{"formula": "NpCu4Al8", "sg": "I4/mmm", "case": "+4.5% biaxial strain in the (001) plane, other dimensions held", "xc": "DFT-r2SCAN", "magnetic moment [μB per atom]": 0.3}
{"formula": "tetragonal CrZr₂NbN₄", "sg": "#119", "case": "spins antiparallel between neighbouring (101) planes", "xc": "DFT-HSE06", "magnetic moment [μB per atom]": 0.0}
{"formula": "tetragonal Nd₂MnO₄", "sg": "#139", "xc": "DFT-PBEsol", "magnetic moment [μB per atom]": 1.3}
{"formula": "rhombohedral KCrF₆", "sg": "#148", "case": "all spins aligned parallel", "xc": "DFT-PBEsol", "magnetic moment [μB per atom]": 0.1}
{"formula": "trigonal AcRuCoO₆", "sg": "#162", "xc": "DFT-PBEsol", "magnetic moment [μB per atom]": 0.1}
{"formula": "Fe12NiPd3", "sg": "Pm-3m", "xc": "AM05", "magnetic moment [μB per atom]": 2.2}
{"formula": "monoclinic InCrO₂", "sg": "#12", "case": "ε_biax = +1.5% in the (010) plane", "xc": "MS-B86bl", "magnetic moment [μB per atom]": 0.0}
{"formula": "LaMnP2", "sg": "R-3m", "xc": "DFT-r2SCAN", "magnetic moment [μB per atom]": 0.9}
{"formula": "MnPb3S2Te2", "sg": "R-3m", "xc": "DFT-PBEsol", "magnetic moment [μB per atom]": 0.6}
{"formula": "cubic IrCo", "sg": "#221", "case": "keeping the IrAl lattice", "xc": "r2SCAN+SOC", "magnetic moment [μB per atom]": 1.6}
{"formula": "perovskite TlMnF₃", "case": "ε_[001] = -1%, uniaxial", "xc": "mBJ", "magnetic moment [μB per atom]": 0.0}
{"formula": "triclinic MnFeCo₃Ni₂Pd", "sg": "#2", "xc": "DFT-PBEsol", "magnetic moment [μB per atom]": 1.5}
{"formula": "trigonal MnBi₂O₆", "sg": "#162", "xc": "HSEsol", "remark": "not the ground state", "magnetic moment [μB per atom]": 0.4}
{"formula": "tetragonal UFe₄Si₄", "sg": "#87", "case": "ε_biax = +2.4% in the (001) plane", "xc": "DFT-HSE06", "remark": "not the ground state", "magnetic moment [μB per atom]": 0.5}
{"formula": "Ca2RuCu3O6", "sg": "C2/m", "xc": "DFT-r2SCAN", "magnetic moment [μB per atom]": 0.2}
{"formula": "tetragonal Pu₄CeCo₃", "sg": "#140", "xc": "PBEsol+SOC", "magnetic moment [μB per atom]": 2.2}
{"formula": "cubic Cu₂ZnO₄", "sg": "#227", "xc": "LAK", "magnetic moment [μB per atom]": 0.6}
{"formula": "tetragonal Co₅Ni₄", "sg": "#139", "case": "+0.75% shear deformation between [001] and [110]", "xc": "BEEF-vdW", "magnetic moment [μB per atom]": 1.2}
{"formula": "tetragonal MnFe₁₁Pt₄Pd₂Ni₂", "sg": "#107", "xc": "DFT-r2SCAN", "magnetic moment [μB per atom]": 2.0}
{"formula": "hexagonal RhCo₃", "sg": "#187", "xc": "DFT (LDA)", "magnetic moment [μB per atom]": 1.3}
{"formula": "orthorhombic NiSeO₄", "sg": "#63", "xc": "DFT-r2SCAN", "remark": "not the ground state", "magnetic moment [μB per atom]": 0.3}
{"formula": "cubic SrMnIn₃", "sg": "#221", "case": "ε_[001] = +2%, uniaxial", "xc": "vdW-DF-cx", "magnetic moment [μB per atom]": 0.0}
{"formula": "YCo3", "sg": "R-3m", "xc": "DFT-r2SCAN", "magnetic moment [μB per atom]": 1.0, "experiment": "net moment 0.45 μB/atom (by vibrating-sample magnetometry, on a powder)"}
{"formula": "orthorhombic CsNpAgS₃", "sg": "#63", "case": "ε_biax = +3.6% in the (001) plane", "xc": "vdW-DF2", "magnetic moment [μB per atom]": 0.5}